PET-OMat-S (machine-learned potential) gives WGe2SiO8 in C2, monoclinic an atomic volume of 17.3 Å^3/atom.

rev-vdW-DF2 gives w-InN an atomic volume of 16.2 Å^3/atom. As measured, InN (P63mc) has a volume of 15.39 Å³/atom (diffraction).

vdW-DF-cx gives Ta2SnMnO8 in C2/m, monoclinic (↑↓↑↓ spin stacking of (110) planes) an atomic volume of 14.0 Å^3/atom.

PBE+D3(BJ) predicts that MoSSe in P-6m2, hexagonal (under biaxial strain of +1.6% in the (0001) plane) has an atomic volume of 18.9 Å^3/atom.

r2SCAN predicts that rock-salt LaS in Fm-3m has an atomic volume of 25.5 Å^3/atom. In the lab, it shows a volume of 24.24 Å³/atom (diffraction).

PBE gives ordered Ge0.5Sn0.5O2 in Cmmm, orthorhombic an atomic volume of 11.2 Å^3/atom.

r2SCAN predicts that α-AuTi3 has an atomic volume of 16.7 Å^3/atom. When AuTi3 (Pm-3m) is measured, the volume is 17.83 Å³/atom (diffraction).

rev-vdW-DF2 gives rock-salt YN in Fm-3m, cubic an atomic volume of 14.6 Å^3/atom. Measurements on YN (Fm-3m) find a volume of 14.65 Å³/atom (diffraction).

PET-OMat-S (machine-learned potential) predicts that HfZrSi2O8 in I-4m2 (-1.6% uniaxial strain along [100]) has an atomic volume of 11.0 Å^3/atom.

PET-OMat-S (machine-learned potential) predicts that MnZrSr2O6 in P4/mmm, tetragonal (remark: not the ground state) has an atomic volume of 13.3 Å^3/atom.

LDA gives 2H-SnS2 (under biaxial strain of -1% in the (0001) plane) an atomic volume of 21.5 Å^3/atom.

MACE-MPA-0 (machine-learned potential) gives Au4Cr in I4/m, tetragonal an atomic volume of 17.6 Å^3/atom.

PBEsol gives face-centered cubic Ti an atomic volume of 16.7 Å^3/atom. As measured, Ti (P63/mmc) has a volume of 17.66 Å³/atom (diffraction).

PBEsol gives ordered Zr1.5Ti1.5C2 in P3m1, trigonal an atomic volume of 13.7 Å^3/atom.

PET-OMAD-S (machine-learned potential) gives monoclinic LiYO2 in P21/c (-2.4% uniaxial strain along [010]) an atomic volume of 12.7 Å^3/atom. In the lab, unstrained LiYO2 (P21/c) shows a volume of 12.87 Å³/atom (diffraction).

TPSS predicts that GeSi2 in P-3m1, trigonal has an atomic volume of 21.3 Å^3/atom.

LDA gives Mo3SnSeTe7 in P3m1, trigonal an atomic volume of 24.5 Å^3/atom.

PET-OMat-S (machine-learned potential) predicts that CuSr2O3 in Immm, orthorhombic (under biaxial strain of +1% in the (001) plane) has an atomic volume of 15.1 Å^3/atom. Experimentally, unstrained CuSr2O3 (Immm) has a volume of 14.54 Å³/atom (diffraction).

PBEsol gives TaKO3 in Cmcm, orthorhombic an atomic volume of 19.7 Å^3/atom. Experimentally, TaKO3 (Pm-3m) has a volume of 12.69 Å³/atom (298 K, diffraction).

LDA gives ordered In0.5Ga0.5AlO3 in Cm, monoclinic (+1% [001] uniaxial strain) an atomic volume of 10.1 Å^3/atom.

SevenNet-l3i5 (machine-learned potential) predicts that V2LiO4 in P2_1/m, monoclinic has an atomic volume of 11.9 Å^3/atom. As measured, V2LiO4 (Fd-3m) has a volume of 10.00 Å³/atom (295 K, diffraction).

PBEsol predicts that Al4SbAs3 in Pmm2 has an atomic volume of 24.4 Å^3/atom.

r2SCAN gives Sc3BSn in Pm-3m, cubic an atomic volume of 20.2 Å^3/atom. When it is measured, the volume is 19.10 Å³/atom (diffraction).

PBE gives BiSn3Fe2Ti in Pnma, orthorhombic an atomic volume of 21.9 Å^3/atom.

MACE-MPA-0 (machine-learned potential) predicts that CuIn3 in P4/mmm has an atomic volume of 22.6 Å^3/atom.

r2SCAN gives Sr2ZrSnO6 in P4/mcc an atomic volume of 13.7 Å^3/atom.

GFN1-xTB (tight binding) gives ordered GaP0.25As0.5Sb0.25 in Amm2, orthorhombic (-1% [010] uniaxial strain) an atomic volume of 24.7 Å^3/atom.

PBEsol gives ordered Zr0.5Ti0.5O2 in P2_1/m, monoclinic an atomic volume of 11.3 Å^3/atom.

PET-OMAD-S+D3(BJ) (machine-learned potential) gives Li3N in P6/mmm an atomic volume of 10.2 Å^3/atom. Experiment gives Li3N (P6/mmm) a volume of 11.36 Å³/atom (diffraction).

SevenNet-0 (machine-learned potential) gives ordered Ta0.5Nb0.5C in P-6, hexagonal an atomic volume of 12.3 Å^3/atom.

rev-vdW-DF2 predicts that β-tin Ge in I4_1/amd, tetragonal has an atomic volume of 20.0 Å^3/atom. When Ge (Fd-3m) is measured, the volume is 22.64 Å³/atom (298 K, diffraction).

r2SCAN predicts that Ti3Sr2BaO9 in P-3m1, trigonal (under biaxial strain of -0.5% in the (0001) plane) has an atomic volume of 12.2 Å^3/atom.